## Ga5Al3As8 in R3m, R3m site ordering, fraction of unlike pairs = 38%
WC results
calculated direct band gap: 0.744 eV

## WRu6Al5 in Cmmm
optB86b-vdW results
density of states N(E) averaged over approximately EF ± 0.4 eV: 0.535 states/eV per atom

## uranium diantimonide in Pnma
PET-OMat-S (machine-learned potential) results
mean atomic volume: 27.4 Å^3/atom
observed: USb2 (P4/nmm): volume 26.59 Å³/atom (diffraction)

## YCo2Si2 in Fmmm, constrained to the UCo2Si2 lattice
DFT-r2SCAN results
density of states N(E) averaged over approximately EF ± 0.4 eV: 0.535 states/eV per atom

## Ni13CoIr2 in P4/mmm
DFT-r2SCAN results
frequency of the lowest Γ-point optical mode (negative values denote imaginary frequencies): -86.91 cm-1

## MgZnSn in P6_3/mmc, constrained to the MgZnGe lattice
DFT-HSE06 results
calculated band gap: 0.00 eV

## CsTlLi2Br4 in I-42m
SOGGA results
mean atomic volume: 32.0 Å^3/atom

## CuGaSi2O6 in R3, pressurized to 10 GPa
DFT-PBEsol results
mean atomic volume: 8.6 Å^3/atom

## MgCu2TiTe4 in Fmm2
CHGNet 0.3.0 (machine-learned potential) results
mean atomic volume: 29.1 Å^3/atom

## C10H6Al2F4N4 in C2/m
HISS results
electron band mass: 2.68 mₑ

## LaGd3Cd12 in P-6m2
DFT-PBEsol results
net magnetic moment μ: 1.37 μB per atom

## UPdSb2 in P4/nmm
DFT-PBEsol results
remark: not the ground state
ρ: 11.18 g/cm3
mean distance to the closest neighbouring atom: 2.907 Å
unit cell dimension a: 4.295 Å
length of lattice vector c: 9.474 Å
⟨d⟩ from the Pd site to its 12 NNs: 2.987 Å